LaAlGa2O6 (R-3) by r²SCAN → directionally averaged hole effective mass (harmonic mean) 1.637 m0
Zr2PdH2 (I4/mmm) by SevenNet-0 (machine-learned potential) → lowest zone-center optical phonon frequency (negative if imaginary) 77.11 cm-1
vacancy-ordered double perovskite cesium zirconium bromide by evGW0@r2SCAN → calculated minimum direct band gap 5.546 eV [experiment: Cs2ZrBr6 (Fm-3m): optical gap 3.76 eV (nanostructure, UV-visible absorption onset)]
WReS3Se (P3m1) by HSE06+D3(BJ) → average volume per atom 17.0 Å^3/atom
SnGeSi4 (I-4m2) by r²SCAN → calculated minimum direct band gap 0.454 eV
Na2MgZnAs2 (P-4m2) by PBEsol → calculated minimum direct band gap 0.323 eV
BFCl2 (Cmcm), external pressure of 1.5 GPa by HSE06+BSE → exciton binding energy (lowest direct state) 3.089 eV, energy of the first bright exciton 5.007 eV, index of refraction at 589 nm (excitons included) 1.695
Nb5Pd (Cmmm) by r²SCAN → average volume per atom 17.4 Å^3/atom
Sc3GeC (Pm-3m) by SevenNet-0 (machine-learned potential) → maximum zone-centre phonon frequency ω_max of the modelled cell 567.6 cm-1
Hg3ZnTe4 (Pm), -3.6% uniaxial strain along [100], other dimensions held by r²SCAN (remark: without LO-TO splitting) → highest Γ-point phonon frequency 182 cm-1
NbMoVCrC2 (P4mm) by r²SCAN → enthalpy of formation -0.28 eV/atom
PbO2 (lead(IV) oxide) (I4/m), -1.5% axial strain in the [110] direction by HSE06 → average volume per atom 17.3 Å^3/atom [experiment: unstrained PbO2 (P42/mnm): volume 13.88 Å³/atom (diffraction)]
CsLuS2O8 (P-3m1) by r2SCAN+D3(BJ)-ATM → lowest zone-center optical phonon frequency (negative if imaginary) -71.75 cm-1, average high-frequency dielectric constant 2.364, directionally averaged long-wavelength refractive index 1.538, extraordinary minus ordinary refractive index -0.017
Ca2HgNSb (P4/mmm) by HSE06 → DOS within ~0.2 eV of EF 0.174 states/eV per atom, GH 36.77 GPa, VRH Young's modulus 92.87 GPa, elastic constant C11 114.3 GPa, elastic constant C12 24.11 GPa, elastic constant C13 51.69 GPa
CrIr5 (Cmmm) by HSE06 → lowest zone-center optical phonon frequency (negative if imaginary) 119.4 cm-1
BaAgCuSi (R3m) by PBEsol → average volume per atom 22.5 Å^3/atom
Ruddlesden–Popper Cs2PbCl2I2 by PBEsol (remark: without LO-TO splitting) → highest Γ-point phonon frequency 144 cm-1
Ga3BN2P2 (P-4m2) by HSE06 → B0 152 GPa
LaYO2F2 (P4mm) by SevenNet-l3i5+D3(BJ) (machine-learned potential) → average volume per atom 14.8 Å^3/atom
Cd2ZrO4 (Pbam) by HSE06 → calculated minimum direct band gap 3.019 eV
HgZn3Se2Te2 (R3m) by r²SCAN → lattice parameter along the a axis 4.237 Å, lattice constant c 42.02 Å, calculated density 6.176 g/cm3, nearest-neighbor distance averaged over all atoms 2.553 Å, shortest Se–neighbor distance in the first coordination shell 2.450 Å, d_max from Se to its first coordination shell 2.635 Å
Ti2SiC (P4/mmm), +0.5% axial strain in the [100] direction by PBEsol (remark: without LO-TO splitting) → highest Γ-point phonon frequency 548 cm-1
CoAgTe4 (P2/m), external pressure of 1 GPa by r²SCAN → lowest zone-center optical phonon frequency (negative if imaginary) 60.78 cm-1
Lu2OSeF2 (R-3m), +1% biaxial strain in the (11-20) plane by PBEsol → strain-induced change in total energy 1.718 meV per atom, mean in-plane stress σ∥ (positive = tensile) 1.850 GPa
Zr2TaNbGe2 (Immm), +1.5% biaxial strain in the (001) plane by PET-OMat-S (machine-learned potential) (remark: without LO-TO splitting) → highest Γ-point phonon frequency 248 cm-1
ZrTiAs (I4/mmm), external pressure of 10 GPa by AM05 → DOS within ~0.2 eV of EF 0.522 states/eV per atom
CaLaIn4 (Imm2), -3% uniaxial strain along [100], other dimensions held by PET-MAD-S 1.6 (machine-learned potential) → lowest zone-center optical phonon frequency (negative if imaginary) 58.29 cm-1
InBiO2 (R-3m) by r²SCAN → lattice parameter along the a axis 3.352 Å, lattice constant c 20.72 Å, calculated density 8.789 g/cm3, nearest-neighbor distance averaged over all atoms 2.255 Å
TiVRuC (P-3m1) by HSE06 (remark: doubtful: it includes the strain energy of another functional's geometry) → enthalpy of formation -0.59 eV/atom
MgBr2 (R-3m) by LDA (remark: without LO-TO splitting) → highest Γ-point phonon frequency 314 cm-1
Rb2I2BrCl (P-1), superlattice with 2/2 periodicity by N12 → average electron effective mass 0.91 m0
Ti2NSb (R3m) by PBEsol → intrinsic resistivity at 300 K 18.7 μΩ·cm